First-principles data

With LAK, we obtain for pyrite-type PtSb2 (space group #205) (geometry optimized with r2SCAN) a theoretical energy gap of 0.06 eV. In the lab, it shows a band gap of 0.1 eV (pyrite, indirect, optical absorption). With DD-RSH-CAM, we obtain for γ-Si3N4 (space group #227) (geometry optimized with r2SCAN) a theoretical energy gap of 5.39 eV. In experiments on it, the band gap is 4.85 eV (powder, soft X-ray emission and absorption). With r2SCAN, we obtain for chalcopyrite AgGaS2 (space group I-42d) a theoretical energy gap of 1.57 eV. As measured, it has a band gap of 2.7 eV (77 K, photoluminescence excitation). Calculations on spinel Ga2ZnO4 (geometry optimized with r2SCAN) with HSE06 yield a theoretical energy gap of 4.40 eV. With G0W0@r2SCAN, plus r2SCAN's shift by spin-orbit coupling, we obtain for demicheleite-(Br) (BiSBr) (space group #62) (lattice parameters and atomic positions from r2SCAN+rVV10) a theoretical energy gap of 2.26 eV. When it is measured, the optical gap is 1.96 eV (optical absorption). Calculations on KEuGeS4 (space group P21) (on the r2SCAN+rVV10 structure) with PBEsol-1/2 yield a theoretical energy gap of 0.00 eV. When KEuGeS4 (P21) is measured, the band gap is 1.71 eV (monoclinic). With r2SCAN+rVV10, we obtain for RbTiO(PO4) (space group Pna21) a theoretical energy gap of 3.56 eV. As measured, it has an optical gap of 3.44 eV (along a, polarized transmission). Calculations on calcite-type GaBO3 (space group R-3c) (on the r2SCAN structure) with HSE06 yield a theoretical energy gap of 6.25 eV. With PBE0, we obtain for pyrite-type NiS2 (space group #205) (geometry optimized with r2SCAN) a theoretical energy gap of 2.99 eV. In the lab, it shows a band gap of 0.3 eV (pyrite). With revPBE, we obtain for rutile-type MgH2 a theoretical energy gap of 3.83 eV. With vdW-DF3-opt2, we obtain for trigonal MgBr2 (space group #164) a theoretical energy gap of 4.09 eV. Experimentally, it has a band gap of 8.2 eV. Calculations on triclinic YbNaP2S6 (space group #2) (geometry optimized with r2SCAN) with HISS yield a theoretical energy gap of 2.00 eV.